Simulation summary

triclinic C8H14O6S2 (P-1) by r2SCAN+D3(BJ)-ATM → volume per atom 9.1 Å³/atom; vs observed: volume = 9.25 Å³/atom (120 K, diffraction)
orthorhombic CO2 (Pbcn) by MACE-MPA-0+D3(BJ) (machine-learned potential) → volume per atom 17.5 Å³/atom; vs observed: CO2 (Pa-3): volume = 14.82 Å³/atom (150 K, diffraction)